DFT results

When BeZn2Se2Te (P3m1) is calculated with TASK, the computed smallest direct gap is 2.732 eV.

We ran r²SCAN on Li4ZnAs2 (R-3m) and found that its computed smallest direct gap is 1.883 eV.

When AlB2N3 (Cm) (P = 7.5 GPa) is calculated with RS-DDH, the computed smallest direct gap is 4.951 eV.

When AuBiOSe (P4/nmm) (lattice parameters set to AgBiOSe values) is calculated with HSE06+D3(BJ), the computed smallest direct gap is 1.057 eV.

We ran vdW-DF-cx on LiTaIrGa (F-43m) and found that its computed smallest direct gap is 1.498 eV.

When fluorite-type SrCl2 (Fm-3m) (+1.2% biaxial strain in the (111) plane) is calculated with GW (G0W0@LDA), the computed smallest direct gap is 7.892 eV. Experimentally, unstrained SrCl2 (Fm-3m) has a band gap of 7.5 eV (Cl K and L2).

When Pt3TeS5 (Cm) (-1.5% uniaxial strain along [010]) is calculated with HSE06+D3(BJ) (remark: doubtful: the gap is so narrow that the bands may be crossed or inverted), the computed smallest direct gap is 0.206 eV.

We ran HSE on h-MgO (P63/mmc) (at 4 GPa) and found that its computed smallest direct gap is 5.226 eV. In the lab, MgO (rock salt, Fm-3m) at ambient pressure shows a band gap of 7.83 eV.